Task: estimate the DFT (r2SCAN) result for orthorhombic Ho₂ScRu₂Si₃ (space group Cmcm).
Answer: volume 18.3 Å³ per atom

Task: estimate the DFT-LDA result for orthorhombic CoRhGe₂ (space group Pmn2₁).
Answer: volume 13.6 Å³ per atom

Task: estimate the DFT (r2SCAN) result for hexagonal ordered Hf₀.₅Ti₀.₅Pd₃ (space group P6₃/mmc).
Answer: bulk modulus 196 GPa

Task: estimate the r2SCAN+U result for orthorhombic copper manganite (CuMn₂O₄) (space group Imma).
Answer: largest atomic moment 3.49 μB, size of the spin polarisation at Fermi level 100 % and lead of parallel spins over the best other order 10 meV per magnetic atom

In experiments on V3Pt (Pm-3n), the volume is 13.95 Å³/atom (diffraction).
Task: estimate the DFT (r2SCAN) result for A15 V₃Pt (space group Pm3̄n).
Answer: volume 13.8 Å³ per atom

Task: estimate the DFT (PBEsol) result for monoclinic Ti₃Se₄Br₂ (space group C2/m).
Answer: magnetic moment 0.00 μB per atom

Q: What does hybrid DFT (HSE06) give for PbLa6O4(PO4)4 (space group P-1)?
A: The electronic permittivity is 3.42, the lowest optical vibration at Γ is -28 cm⁻¹ and the highest vibration at Γ, with the longitudinal shift is 1165 cm⁻¹.

Task: estimate the r2SCAN+rVV10 result for TlAs (space group P-3m1).
Answer: volume 27.0 Å³ per atom

Q: What does DFT (r2SCAN) give for BaLaMgAsO6 (space group F-43m)?
A: The volume is 12.0 Å³ per atom.

Task: estimate the DFT (r2SCAN) result for tetragonal ThScAl (space group P4mm).
Answer: shear modulus 30 GPa and Young's modulus 79 GPa

Task: estimate the hybrid DFT (HSE06) result for CsLaTa2O7 (space group Pmc21).
Answer: calculated least direct gap 4.19 eV and calculated band gap with spin-orbit coupling 4.18 eV

Q: What does r2SCAN+rVV10 give for triclinic Rb₇LiHf₂₂Te₄₈ (space group P1)?
A: The bulk modulus is 27 GPa.

Q: What does DFT (r2SCAN) give for HfTiTl2 (space group I4/mmm)?
A: The formation energy is 0.07 eV per atom.

Q: What does DFT (r2SCAN) give for trigonal IrSnGe₃ (space group P3₁21)?
A: The magnetic moment is 0.00 μB per atom.

Q: What does DFT (r2SCAN) give for cubic Ti₂B (space group Fm3̄m)?
A: The density is 4.36 g/cm³, the energy above competing phases is 254 meV/atom, the cohesive energy is 5.53 eV/atom and the states at Fermi level is 0.57 per eV per atom.

Q: What does RPBE give for tetragonal Ag₈As(301) surface (space group I4/mmm) (slab: large)?
A: The adsorption energy of COOH by RPBE is 0.17 eV, the adsorption energy of HCOO by RPBE is -0.40 eV and the adsorption energy of COOH less that of HCOO by RPBE is 0.57 eV.

Task: estimate the r2SCAN+rVV10 result for the (103) surface of Ba2PtH4 (space group I4/mmm).
Answer: ionization energy 4.37 eV

Task: estimate the r2SCAN+rVV10 result for triclinic EuMg₃(BF₄)₈ (space group P1̄).
Answer: volume 11.5 Å³ per atom

Task: estimate the DFT (r2SCAN) result for tetragonal ordered Sn₀.₅Si₀.₅O₂(110) surface (space group I4₁/amd).
Answer: surface energy 1.32 J/m²

Q: What does hybrid DFT (HSE06) give for orthorhombic La₂AlP₃ (space group Pnma)?
A: The calculated band gap is 0.22 eV.

Task: estimate the DFT (r2SCAN) result for orthorhombic Mo₂GeB₂(001) surface (space group Pmmn).
Answer: surface energy 0.25 J/m²

Q: What does r2SCAN+rVV10 give for KSr3N6 (space group P4/nmm)?
A: The magnetic moment is 0.00 μB per atom.

Q: What does r2SCAN+rVV10 give for BaLa3SbTe3 (space group R3m)?
A: The shear modulus is 27 GPa and the Young's modulus is 70 GPa.

Task: estimate the DFT (r2SCAN) result for triclinic Ni₂₄Pt₇AuGe₃₀SiB(011) surface (space group P1) (slab: large).
Answer: adsorption energy of H2O by r2SCAN -0.51 eV, adsorption energy of NH3 by r2SCAN -1.27 eV and adsorption energy of H2O less that of NH3 by r2SCAN 0.76 eV